Calculated properties

We ran PBE on PtRu2GaAl2 (space group Cmmm) (at 2.5 GPa) and found that its unit-cell edge length a is 4.225 Å, its cell length b is 12.64 Å, its cell parameter along the c axis is 3.094 Å, its ρ is 10.47 g/cm3, its mean nearest-neighbour distance is 2.580 Å and its shortest center-to-vertex distance in the Ga coordination polyhedron is 2.567 Å.

We ran PBE on LaLuO3 (space group R-3c, No. 167) and found that its volume is 14.8 A^3/atom.

When VAlO3 (space group Pnma, No. 62) is calculated with PBEsol, the formation energy from the elements is -2.57 eV per atom.

We ran MACE-MPA-0 (machine-learned potential) on Sc2InGaO6 (space group R3) (-2.4% uniaxial strain along [11-20]) and found that its volume is 11.7 A^3/atom.

We ran PBE on tetragonal BaFe2As2 (space group I4/mmm, No. 139) (remark: doubtful) and found that its cell parameter along the c axis is 12.70 Å. Experimentally, it has a = 3.963, c = 13.022 Å (powder XRD).

When GaS (space group R3m, No. 160) (at the lattice parameters of GaSe) is calculated with MS2, the hole conductivity effective mass (directional harmonic mean) is 0.638 m_e.

When ordered GeSe0.8Te0.2 (space group C2/m, No. 12) (under 0.5 GPa) is calculated with LDA, the volume is 22.3 A^3/atom.

When Y3AlN4 (space group I4/mmm, No. 139) (Immm ordering, 50% unlike pairs) is calculated with PBEsol, the formation energy from the elements is -1.52 eV per atom.

When cubic perovskite AgTaO3 is calculated with PBE, the calculated energy gap is 1.77 eV.

We ran LDA on Ti2Ag (space group I4/mmm, No. 139) (at the lattice parameters of Zr2Ag) (remark: doubtful: the average over energy may be far from the value at the Fermi level itself, and can even change the other way) and found that its mean density of states in a window of roughly ±0.2 eV centred on E_F is 0.700 states/eV per atom.

We ran LDA on ZnSe (space group P6422, No. 181) and found that its volume is 19.4 A^3/atom. In experiments on ZnSe (F-43m), the volume is 22.76 Å³/atom (diffraction).

We ran PBE on LiVF4 (space group I41md) (+2.4% biaxial strain in the (100) plane) (remark: doubtful) and found that its mean density of states in a window of roughly ±0.4 eV centred on E_F is 0.501 states/eV per atom and its DOS spin polarization near E_F is 100 %.

When KI (space group Pm-3m, No. 221) is calculated with GW (G0W0 from LDA), the calculated direct band gap is 5.647 eV. As measured, KI (Fm-3m) has a band gap of 6.3 eV.

When TaTiN2 (space group P4/mmm, No. 123) is calculated with SCAN, the Fermi velocity averaged over the Fermi surface is 9.372 10⁵ m/s.

We ran rev-vdW-DF2 on Hf2ZrSe4Te2 (space group P3m1) (+1% biaxial strain in the (0001) plane) and found that its mean density of states in a window of roughly ±0.2 eV centred on E_F is 0.214 states/eV per atom, its strain-induced change in total energy is 1.949 meV per atom and its mean in-plane stress (negative in compression) is 1.170 GPa.

When SnGeSi2O8 (space group P2/m, No. 10) is calculated with PBEsol, the average electron effective mass is 0.30 m_e.

When rock-salt YAs is calculated with CHGNet 0.3.0 (machine-learned potential), the volume is 24.8 A^3/atom. Measurements on it find a volume of 24.21 Å³/atom (diffraction).

When CdZnV4O8 (space group F-43m, No. 216) is calculated with LDA, the volume is 10.2 A^3/atom.

When CSi3 (space group P-4m2, No. 115) is calculated with r2SCAN (remark: doubtful: it includes the strain energy of another functional's geometry), the formation energy from the elements is 0.23 eV per atom.

We ran PBE+D3 on NaCl and found that its volume is 22.7 A^3/atom. Measurements on it find a volume of 22.19 Å³/atom (diffraction).

We ran PBEsol on rock-salt NbC (space group Fm-3m, No. 225) and found that its formation energy from the elements is -0.65 eV per atom. As measured, it has a formation enthalpy of -140.6 kJ/mol, or -0.7286 eV/atom (face-centred cubic).

We ran MACE-MPA-0 (machine-learned potential) on W3Mo3Co7 (space group R3m, No. 160) and found that its volume is 12.6 A^3/atom.

When Hf2ZrS6 (space group R-3, No. 148) (+2.25% biaxial (0001) strain at constant perpendicular cell length) is calculated with PBE, the hole conductivity effective mass (directional harmonic mean) is 0.747 m_e.

We ran PBEsol on rutile-type SiO2 (ε_[110] = +4.5%, uniaxial) and found that its minimum optical phonon frequency ω_min at the Γ point (imaginary modes negative) is 223.5 cm⁻¹ and its average high-frequency dielectric constant is 3.498. In experiments on unstrained SiO2 (α-quartz, P3121), the electronic permittivity is 2.4.

When Fe3Co5 (space group Pmm2, No. 25) (ε_biax = -0.8% in the (010) plane) is calculated with PET-OMat-S (machine-learned potential), the volume is 9.9 A^3/atom.

We ran PBEsol on CaC2-type LuC2 (space group I4/mmm, No. 139) and found that its mean density of states in a window of roughly ±0.2 eV centred on E_F is 0.225 states/eV per atom and its Fermi velocity averaged over the Fermi surface is 10.29 10⁵ m/s.

We ran LDA on SiC (space group P63/mmc, No. 194) and found that its mean density of states in a window of roughly ±0.2 eV centred on E_F is 0.112 states/eV per atom and its ΔE (vs. R3m phase) is 725.1 meV per atom.

When ordered Ga1.5Al0.5O3 (space group Cm, No. 8) (ε_biax = +2% in the (001) plane) is calculated with PET-MAD-S 1.6 (machine-learned potential), the volume is 10.5 A^3/atom.

When Mn3Ag2Cu5 (space group P4/mmm, No. 123) is calculated with LDA, the mean density of states in a window of roughly ±0.2 eV centred on E_F is 0.667 states/eV per atom, the DOS spin polarization near E_F is -58.03 % and the largest on-site spin moment is 3.182 μ_B.

When Ti2GaSi (space group P63/mmc, No. 194) is calculated with PET-OMAD-S (machine-learned potential), the formation energy from the elements is -0.33 eV per atom.

When LiAuTaCl6 (space group R3, No. 146) (under 0.5 GPa) is calculated with LDA, the volume is 20.5 A^3/atom.

When ordered W0.75Mo0.25Se2 (space group Pmm2, No. 25) (ε_biax = +0.75% in the (010) plane) is calculated with GFN1-xTB (tight binding), the volume is 19.3 A^3/atom.